First-principles data

- SnPtHf (F-43m, cubic): optB88-vdW lattice parameter a 6.373 Å [experimental value: a = 6.31 Å (diffraction)]
- marcasite-type chromium diantimonide: rVV10 calculated E_g 0.07 eV [experimental value: band gap 0.16 eV (marcasite/loellingite type, 300 to 550 K, thermal gap, from slope Eg/2kT, resistivity vs temperature)]
- CsCl-type ammonium chloride (P-43m, cubic): vdW-DF3-opt2 formation energy -0.67 eV/atom [experimental value: NH4Cl (solid, Pm-3m): formation enthalpy -315 kJ/mol (298 K)]
- spessartine garnet Al2Mn3Si3O12: PBE+U C33 272 GPa, C44 82.1 GPa, C66 82.1 GPa [experimental value: C44 95 GPa (295 K, Brillouin scattering)]
- spinel cadmium selenochromite (Fd-3m, cubic): rev-vdW-DF2 C33 91.1 GPa, C44 32.5 GPa, C66 32.5 GPa
- B20 CoSi (P213): PET-OMat (a learned potential that was trained on PBE), at its own relaxed structure and not DFT's V/N 10.9 Å³ per atom
- CdI2-type ferrous iodide: DFT (PBEsol) V/N 29.4 Å³ per atom
- AgPdI3O9 (P-1, triclinic): DFT (PBEsol) (remark: it relaxed far from the starting structure) lattice parameter a 7.106 Å, lattice parameter b 8.825 Å, lattice constant c 7.738 Å, unit cell angle ∠(b, c) 66.37 degrees, interaxial angle β 85.74 degrees, γ 91.73 degrees
- GdB6 (gadolinium hexaboride) (Pm-3m, cubic): DFT (PBE) formation energy -0.46 eV/atom
- Na2O2 (disodium peroxide) (P-62m, hexagonal): SCAN lattice parameter a 6.122 Å, lattice constant c 4.405 Å [experimental value: a = 6.22, c = 4.47 Å]
- α-chromium metal: optB86b-vdW longitudinal sound velocity 7.21 km s⁻¹, shear wave velocity 4.18 km s⁻¹, Debye temperature 606 K [experimental value: longitudinal speed of sound 6.65 km/s (polycrystal, 293 K), transverse speed of sound 4.03 km/s (isotropic), Debye temperature 630 K (calorimetric, low-temperature limit)]
- infinite-layer NiLaO2: r2SCAN+D3 bulk elastic modulus 164 GPa